(100)-oriented HgMg2 surface (Pnma), 12.2 Å thick layer by r2SCAN meta-GGA → density of states within about 0.2 eV of the Fermi level 0.304 states/eV per atom
(11-20)-oriented delafossite CoPdO2 surface (R-3m), 8.4 Å thick layer by MACE-MPA-0 (machine-learned potential) → surface energy 0.92 J/m²
Pb4GeSeTe4 (R3m), (11-20) surface, 6.6 Å film by PET-OMat-S (machine-learned potential) → surface energy 0.33 J/m²
Mn2AlB2 MAB phase (Cmmm) by DFT (PBE) → density of states within about 0.4 eV of the Fermi level 0.581 states/eV per atom, spin polarisation near the Fermi level 16.57 %, largest spin moment on one atom 0.338 μB; vs experimental value: ordered moment 0.71 μB (for Mn, 1.6 K, neutron powder diffraction)
Al2NbTi3C2 (P3m1) by DFT (PBE) → density of states within about 0.4 eV of the Fermi level 0.382 states/eV per atom
InSe, Cd substituting for In in a sheet, 1 in 16 by DFT (PBEsol) → work function 5.44 eV
BiSbSe3, As substituting for Se (next to 3 Sb) in a sheet, 1 in 21 by HSEsol → computed widest gap near the Fermi level 0.769 eV, computed gap between filled and empty levels 0.095 eV, net spin moment of the cell 1 μB, largest spin moment on one atom 0.097 μB
RbAuS, (100) film, about 10 Å thick, with Hg for the outermost Au by DFT (PBEsol) (remark: doubtful) → height between the outermost atoms 8.685 Å
(11-20)-oriented AlIn2P2As surface (P3m1), 8.2 Å thick layer by DFT (PBEsol) → ionization energy 5.29 eV
MgCd2Zn3O6 (P3m1), boron substituting for zinc (site 2 of 3), 1 out of 9 by DFT (PBE) → computed gap between filled and empty levels 0.000 eV
(110)-oriented beta-cristobalite silicon dioxide surface (I-42d), 5.3 Å thick layer by Tersoff (force field) → surface energy 2.51 J/m²; vs experimental value: SiO2 (phase not stated): mean surface energy 0.287 J/m² (surface free energy in vacuo)
SnMn6YSi3Ge2 (P-6m2) by r2SCAN meta-GGA → computed band gap 0.00 eV
ordered La2Hf0.5Ti1.5O7 (R-3m) by PW91 (remark: doubtful) → hole mass (harmonic mean over directions) 0.684 m_e
MgZnO2 (R-3m), (11-20) surface, 4.5 Å film by PBE+D3 → ionization energy 4.49 eV
PtMnSe3S, two-dimensional structure by DFT-LDA (remark: doubtful: it includes the strain energy of another functional's geometry) → energy of mixing from MnPtS4 and MnPtSe4 as such sheets -0.903 meV/atom
V2S3Se (P3m1) by DFT-LDA → density of states within about 0.4 eV of the Fermi level 0.644 states/eV per atom, spin polarisation near the Fermi level -7.65 %, largest spin moment on one atom 0.698 μB
(11-20)-oriented AlGaNAs surface (P3m1), 5.4 Å thick layer by DFT (PBE) → electron affinity 4.62 eV
AlY2LaO6 (R3), Sr-for-Y substitution (Sr_Y) (site 1 of 2), 1 of 6 replaced by r2SCAN meta-GGA → net spin moment of the cell 1 μB, largest spin moment on one atom 0.134 μB
Zn2Cu5 (R-3m) by DFT (PBE) → density of states within about 0.4 eV of the Fermi level 0.291 states/eV per atom
germanium monoselenide, Sb-for-Ge substitution (Sb_Ge) in a sheet, 1 of 16 replaced by revPBE → work function 3.29 eV
BiPd6Sb3Se4 (Cm) by DFT (PBE) → formation energy -0.36 eV per atom
ordered Ga0.5Al2.5N2As (P3m1) by PBE+D3(BJ) → density of states within about 0.4 eV of the Fermi level 0.128 states/eV per atom
GeAlAsSe (P4/mmm) by PET-OMat-S (machine-learned potential) → formation energy -0.19 eV per atom
(11-20)-oriented ordered ZnSe0.5Te0.5 surface (P3m1), 8.3 Å thick layer by DFT (PBE) (remark: doubtful: it includes the strain energy of another functional's geometry) → surface energy 0.18 J/m²
InGa2P3 (Cmc21), (110) surface, 3.9 Å film by PBEsol+D3 → ionization energy 5.61 eV
(110)-oriented Al8TiTa surface (P2/m), 7.6 Å thick layer by r2SCAN meta-GGA → density of states within about 0.2 eV of the Fermi level 0.513 states/eV per atom
Hf5CN4 (I4/m), (110) surface, 15.3 Å film by r2SCAN meta-GGA → work function 2.51 eV
(100)-oriented AlIn2Sb3 surface (I-4m2), 4.5 Å thick layer by r2SCAN meta-GGA → mean distance to the nearest neighbour 2.717 Å, distance between the film's outermost nuclei 3.359 Å, shortest distance between two atoms 2.622 Å
Al3Sc2YN6 (P2/m) by mBJ → electron effective mass 0.42 electron masses
Zr4CN3 (Pm-3m) by PW91 → formation energy -1.62 eV per atom
(10-10)-oriented CrTiSb2 surface (P-3m1), 14.0 Å thick layer by r2SCAN meta-GGA (remark: doubtful: it includes the strain energy of another functional's geometry) → surface energy 1.06 J/m²
fluorite-type CoSi2 (Fm-3m), neutral Co-on-Si antisite, 24-atom cell, Co-rich by DFT (PBEsol) → formation energy 0.30 eV